{"compound": "6H-SiC", "space_group": "P63mc", "system": "-1.5% uniaxial strain along [0001]", "method": "DFT-PBEsol", "hole mass (harmonic mean over directions) [m_e]": 0.513, "observed": "unstrained SiC (6H, P63mc): hole mass = 1 m_e"}
{"compound": "spinel magnesium cobaltite", "system": "relaxed from I41/amd", "method": "DFT-PBE", "formation energy [eV per atom]": -1.54}
{"compound": "AlGaSe2Te", "space_group": "R3m", "method": "PBE+D3(BJ)", "formation energy [eV per atom]": -0.49}
{"compound": "BaSrHf₂O₆", "space_group": "Fm3̄m", "method": "DFT-PBEsol", "shear modulus (Hill average) [GPa]": 107.6, "Young's modulus (Hill average) [GPa]": 268.3, "elastic constant C11 [GPa]": 364.9, "elastic constant C12 [GPa]": 81.88, "elastic constant C44 [GPa]": 89.51}
{"compound": "ordered Hg₀.₅Zn₀.₅Se", "space_group": "P3m1", "method": "PET-OMAD-S (machine-learned potential)", "formation energy [eV per atom]": -0.41}
{"compound": "Bi₂MnFeO₆", "space_group": "R3", "method": "DFT-PBEsol", "density of states within about 0.2 eV of the Fermi level [states/eV per atom]": 0.409, "spin polarisation near the Fermi level [%]": -96.83, "largest spin moment on one atom [μB]": 3.475}
{"compound": "IrCoNiAl3", "space_group": "P3m1", "method": "PET-OMat-S (machine-learned potential)", "formation energy [eV per atom]": -0.71}
{"compound": "HfSi5N8", "space_group": "Pm", "system": "+2.4% biaxial strain in the (001) plane", "method": "DFT-PBEsol", "lattice constant a [Å]": 7.959, "lattice constant b [Å]": 3.057, "lattice constant c [Å]": 7.761, "density [g/cm³]": 4.350, "mean distance to the nearest neighbour [Å]": 1.763, "shortest distance from N to its first shell of neighbours [Å]": 1.693}
{"compound": "BaCa₂Ti₃O₉", "space_group": "Cmmm", "system": "under biaxial strain of +1.5% in the (100) plane", "method": "rigid-ion Morse (force field)", "volume [Å³ per atom]": 12.1}
{"compound": "A15 Ti₃Ir", "space_group": "Pm3̄n", "method": "rSCAN", "density of states within about 0.2 eV of the Fermi level [states/eV per atom]": 1.281}
{"compound": "wurtzite magnesium telluride", "system": "under biaxial strain of +2% in the (112̄0) plane", "method": "HSE03", "calculated band gap [eV]": 2.85, "observed": "unstrained MgTe (β, wurtzite, P63mc): band gap = 3.49 eV (direct)"}
{"compound": "mercuric oxide (HgO)", "space_group": "P3₂21", "system": "under biaxial strain of +1.5% in the (0001) plane", "method": "HSE06@PBE", "calculated band gap [eV]": 2.27, "observed": "unstrained HgO (Pnma): band gap = 2.19 eV (powder, photoconductivity)"}
{"compound": "Pb₃SO₆", "system": "sheet", "method": "PBE0@PBE", "electron affinity [eV]": 2.63}
{"compound": "GdZnGe", "space_group": "P6₃/mmc", "method": "PBE+U", "volume [Å³ per atom]": 21.0}
{"compound": "Bi₂Te", "space_group": "P4/nmm", "system": "at p = 1.5 GPa", "method": "r2SCAN+D3(BJ)", "density of states within about 0.2 eV of the Fermi level [states/eV per atom]": 0.525}
{"compound": "Hg₆S₂Se₃Te", "space_group": "P3m1", "method": "PET-OMAD-S+D3(BJ) (machine-learned potential)", "volume [Å³ per atom]": 27.5}
{"compound": "PbMnAs2", "space_group": "R3m", "system": "at 4 GPa", "method": "DFT-PBE", "magnetic moment [μB per atom]": 0.89}
{"compound": "SnGe7", "space_group": "P-43m", "method": "DFT (LDA)", "Vickers hardness (empirical estimate) [GPa]": 7.228, "longitudinal speed of sound in a polycrystal [km/s]": 4.825, "transverse speed of sound in a polycrystal [km/s]": 2.920, "elastic Debye temperature [K]": 337.0}
{"compound": "CrTaNbC₃", "space_group": "I4mm", "method": "SevenNet-l3i5 (machine-learned potential)", "lowest optical phonon at the zone centre (negative if imaginary) [cm⁻¹]": 88.62}
{"compound": "ordered Si₀.₅Ge₀.₅", "space_group": "P3̄m1", "method": "GFN1-xTB (tight binding)", "volume [Å³ per atom]": 23.1}
{"compound": "SnSi7", "space_group": "Pm", "system": "-0.75% biaxial strain in the (100) plane", "method": "GFN1-xTB (tight binding)", "calculated band gap [eV]": 0.00}
{"compound": "AlInGa₂P₃As", "space_group": "Imm2", "method": "PET-OMat-S (machine-learned potential)", "formation energy [eV per atom]": -0.38}
{"compound": "W₃SnC", "space_group": "Pm3̄m", "method": "SevenNet-l3i5 (machine-learned potential)", "formation energy [eV per atom]": 0.33}
{"compound": "Rb4PBr", "space_group": "P-6m2", "method": "PET-MAD-S 1.6 (machine-learned potential)", "formation energy [eV per atom]": -0.84}
{"compound": "CsCl-type InRh", "method": "AM05", "density of states within about 0.2 eV of the Fermi level [states/eV per atom]": 0.552, "mean Fermi velocity [10⁵ m/s]": 3.864}
{"compound": "BePS3", "system": "sheet", "method": "hybrid DFT (HSE06)", "calculated band gap [eV]": 3.10}
{"compound": "Hf₂N₂O", "space_group": "P2₁/m", "method": "DFT (r2SCAN)", "volume [Å³ per atom]": 12.3}
{"compound": "K₄ZnP₂", "space_group": "R3̄m", "system": "under biaxial strain of +1% in the (0001) plane", "method": "DFT-PBEsol", "remark": "doubtful", "mean electronic relative permittivity": 4.741, "long-wavelength refractive index (mean over directions)": 2.178}
{"compound": "Cs₂Sn₄Cl₅Br₅", "space_group": "Cm", "system": "uniaxially strained by +2.4% along [100], zero transverse strain", "method": "DFT-PBE", "energy relative to the unstrained cell [meV/atom]": 0.312, "uniaxial stress, positive in tension [GPa]": 0.265}
{"compound": "Ta2WMoS8", "space_group": "Pmm2", "system": "+1.6% uniaxial strain along [100]", "method": "PBE+D3(BJ)", "lattice constant a [Å]": 3.284, "lattice constant b [Å]": 11.95, "lattice constant c [Å]": 5.585, "density [g/cm³]": 6.805, "mean distance to the nearest neighbour [Å]": 2.423, "shortest distance from Ta to its first shell of neighbours [Å]": 2.449}
{"compound": "YRu₃Si₂", "space_group": "P6/mmm", "system": "under biaxial strain of -1% in the (112̄0) plane", "method": "MACE-MPA-0 (machine-learned potential)", "energy relative to the unstrained cell [meV/atom]": 2.717, "mean in-plane stress, positive in tension [GPa]": -2.698}
{"compound": "Hg2Cd2S3Se", "space_group": "P3m1", "method": "DFT-PBEsol", "formation energy [eV per atom]": -0.39}